Simulation summary

Formula  Symmetry  System  Functional  Remark  Computed E$_{g}$ [eV]  measured
orthorhombic perovskite barium titanate  -  -1.6% biaxial strain in the (001) plane  GW (G₀W₀@PBE)  doubtful: the step to a band edge, which was taken from another method's bands, may not hold here  3.68  unstrained BaTiO3 (tetragonal, P4mm): band gap 3.3 eV
lithium metaplumbate (Li$_{2}$PbO$_{3}$)  C2/c  -  DFT (PBE)  -  1.26  -
aluminum nitride (AlN)  F$\bar{4}$3m  -  DFT (PBE)  -  3.30  band gap 5.34 eV (zinc blende, indirect)
GeSb$_{2}$S$_{4}$  -  isolated sheet, +0.5% biaxial strain in its plane  vdW-DF-cx  doubtful: the gap is so narrow that the bands may be crossed or inverted  0.05  -
ZrTi$_{2}$N$_{3}$  I4/mmm  -3% uniaxial strain along [100]  DFT (PBE)  -  0.00  -
cesium lead iodide (CsPbI$_{3}$)  I4/mcm  -  HSE06@PBE  -  2.05  -
Lu$_{2}$GaBiO$_{6}$  P$\bar{6}$m2  -  DFT (PBE)  -  1.35  -
molybdenum monoboride (MoB)  I4$_{1}$/amd  -3.6% biaxial strain in the (110) plane  r2SCAN meta-GGA  -  0.00  unstrained MoB (α, I41/amd): band gap 0 eV (metallic, no gap)
Mo2S3Te  P-6m2  -1% biaxial strain in the (0001) plane  rSCAN  -  0.00  -
AlB$_{2}$N$_{3}$  Cm  -  HSE06@PBE  -  4.40  -
ZrS2  -  sheet  PW91+SOC  -  1.05  -
rutile hafnium oxide  P4$_{2}$/mnm  -  HSE06 hybrid DFT  -  5.61  HfO2 (monoclinic, P21/c): band gap 6.0 eV (approximate)
rock-salt strontium oxide  -  -2% uniaxial strain along [001]  DFT (PBEsol)  -  3.02  unstrained SrO (Fm-3m): band gap 5.8 eV
SnHgSeTe  Pmm2  +4.5% uniaxial strain along [010]  r2SCAN meta-GGA  -  0.00  -
thiospinel iron chromium sulfide  -  at 8 GPa  vdW-DF-cx  -  0.00  -
wurtzite AlSb  P63mc  -1.2% biaxial strain in the (11-20) plane  HSE06@PBE  -  1.39  unstrained AlSb (F-43m): band gap 1.58 eV (indirect)
GeAs$_{2}$CS$_{5}$  P3m1  -  rev-vdW-DF2  -  0.00  -
tungsten digermanide (WGe$_{2}$)  I4/mmm  +4.5% shear strain between [100] and [001]  rSCAN  -  0.00  -
InCrO$_{3}$  R3c  +2% biaxial strain in the (11-20) plane  HSE06 hybrid DFT  -  3.40  -
VCoSi  F$\bar{4}$3m  -  DFT (PBE)  -  0.57  -
Sn$_{2}$GeSiO$_{8}$  P2/m  -  DFT (PBE)  -  1.64  -
SnMgO$_{2}$  P2$_{1}$/m  -  PBE+D3(BJ)  -  1.72  -
zinc-blende CdSe  F-43m  -1% uniaxial strain along [110]  PBE0  -  2.01  unstrained CdSe (sphalerite, F-43m): band gap 1.7 eV (300 K, direct)
2H-cadmium iodide  -  -  DFT-LDA  -  2.24  band gap 3.48 eV (an indirect gap, at 77 K, by optical absorption, on a single crystal)
YCu$_{2}$GaO$_{4}$  P$\bar{3}$m1  -  DFT (PBE)  -  0.53  -
1T-HfS2  P-3m1  -  PBE+D3(BJ)  -  0.85  band gap 1.96 eV
silver cobalt oxide (AgCoO$_{2}$)  R$\bar{3}$m  -0.75% uniaxial strain along [0001]  HSE06 hybrid DFT  -  2.72  -
Ba2LaNbO6  Fm-3m  on the lattice of Ba2LuNbO6  PBE0@PBE  -  5.50  -
h-boron nitride  -  +2% biaxial strain in the (0001) plane, other dimensions held  HSE06@PBE  -  4.62  unstrained BN (hexagonal, P63/mmc): band gap 6.4 eV (approximate)
B1 sodium iodide  -  -  GW (G₀W₀@PBE)  -  5.81  band gap 5.9 eV (rock salt, mostly low-temperature values)
Mo4SeTe7  Pm  -  GLLB-SC  -  1.09  -
barium indium niobate (Ba$_{2}$InNbO$_{6}$)  P4/mmm  -  DFT (PBEsol)  doubtful: the gap is so narrow that the bands may be crossed or inverted  0.11  -